rhombohedral LiMn₂TaO₆ (space group R3, #146)
functional: r²SCAN
total magnetic moment per atom: 0.20 μB/atom

trigonal La₂IrO₆ (space group P3̄, #147)
functional: r²SCAN
theoretical density: 8.33 g/cc
ΔE vs. competing phases: 5 meV/atom
E_coh: 6.03 eV atom⁻¹

rhombohedral Y₂NbReN₆ (space group R3, #146)
functional: r²SCAN
ΔE vs. competing phases: 36 meV/atom

orthorhombic CsHgI₂Br (space group Pbam, #55), spin-restricted
functional: r2SCAN+rVV10
heat of formation: -0.99 eV atom⁻¹

hexagonal Ba₃Zr₂Os₂O₁₂ (space group P6₃/mmc, #194)
functional: r²SCAN
heat of formation: -2.67 eV atom⁻¹

Tl2SrCl4 (space group P4/mmm)
functional: r²SCAN
theoretical density: 5.23 g/cc
ΔE vs. competing phases: 50 meV/atom
E_coh: 3.45 eV atom⁻¹

tetragonal Cs₂KCeI₆ (space group I4/m, #87)
functional: r2SCAN+U
theoretical density: 3.86 g/cc
ΔE vs. competing phases: 13 meV/atom

Mn3BiSb2 (space group P63/mmc)
functional: r²SCAN
heat of formation: -0.17 eV atom⁻¹

α-VO(SO4) (space group P4/n)
functional: r2SCAN+rVV10
V/N: 10.7 Å³ per atom
experiment: volume = 11.48 Å³/atom (diffraction)

orthorhombic Al₂ClF₅ (space group Cmcm, #63)
functional: HSE
computed band-gap energy: 5.40 eV

trigonal MgCd₂As₂ (space group P3̄m1, #164)
functional: HSE
heat of formation: -0.31 eV atom⁻¹

rhombohedral Ag₃CoCl₈ (space group R3̄, #148)
functional: PET-OMat, Reuss's bound at 300 K (on a structure that the potential relaxed and DFT didn't)
Reuss bulk modulus at 300 K from a machine-learning interatomic potential: 9 GPa